C5H6ClN3 (P21/c): theory against experiment

### Volume
| source | value | notes |
|---|---|---|
| r2SCAN+rVV10 | 9.57 Å³/atom | calculated |
| expt. | 10.27 Å³/atom | 293 K, diffraction |
| expt. | 10.99 Å³/atom | 296 K, diffraction |